Calculated properties

Compound, Symmetry, Case, Method, Result, measured
orthorhombic Pb4S5Sn, "Immm, no. 71", strained +4.5% in shear between [100] and [001], r²SCAN, "theoretical direct gap Eg,dir 0.314 eV", -
rhombohedral AlMg, "R-3m, no. 166", -, WC, DOS near EF (about ±0.2 eV) 0.415 states/eV per atom; avg. Fermi velocity vF 11.80 10⁵ m/s, -
hexagonal Bi2CoHf6, "P-62m, no. 189", (0001) plane strained biaxially by +3%, PBE, DOS near EF (about ±0.2 eV) 0.679 states/eV per atom; energy relative to the unstrained structure 21.01 meV atom⁻¹; mean biaxial stress (tension positive) 4.439 GPa, -
tetragonal stannic sulfide, "I4/m, no. 87", "+1.5% [001] uniaxial strain, lateral dimensions fixed", SevenNet-0 (machine-learned potential), energy relative to the unstrained structure 1.637 meV atom⁻¹; tension-positive uniaxial stress 1.210 GPa, -
BaSnO2Se, P4/mmm, -, r²SCAN+D3(BJ), V/N 19 Å³/atom, -
fluorite-type magnesium difluoride, -, -, PBE, V/N 10 Å³/atom, MgF2 (P42/mnm): volume 10.88 Å³/atom (diffraction)
orthorhombic HfVW, "Imma, no. 74", -, SevenNet-0 (machine-learned potential), B0 183 GPa, -
rhombohedral ordered MnZr0.5Ti0.5O3, "R3, no. 146", (0001) plane strained biaxially by +1.5%, rigid-ion Morse (force field), energy relative to the unstrained structure 5.527 meV atom⁻¹; mean biaxial stress (tension positive) 4.904 GPa, -
rhombohedral CHf4N4Zr, "R3m, no. 160", -, PBE, length of lattice vector a 3.234 Å; c-axis length 39.56 Å; D_calc 12.14 g/cm3; mean NN distance 2.273 Å; shortest bond length from N to its first coordination sphere 2.251 Å; maximum distance from N to its first-shell neighbors 2.319 Å, -
orthorhombic ordered In0.5Ga0.5As, "Aem2, no. 39", [001] axis strained uniaxially by -0.5%, PBE0, "theoretical direct gap Eg,dir 1.468 eV", "In0.5Ga0.5As (alloy, F-43m): band gap 0.72 eV (polycrystal, 300 K, direct, n = 5e16 to 2.5e18 cm-3, photoconductivity)"
MoN, P63/mmc, -, PBEsol, D_calc 9.306 g/cm3; mean NN distance 2.146 Å; length of lattice vector a 2.832 Å; c-axis length 11.30 Å; shortest interatomic distance involving Mo 2.131 Å, MoN (hexagonal): density 9.18 g/cm³ (theoretical density)
orthorhombic WZr, "Cmmm, no. 65", in the ZrTa lattice, PBEsol, theoretical band gap Eg 0.0 eV, -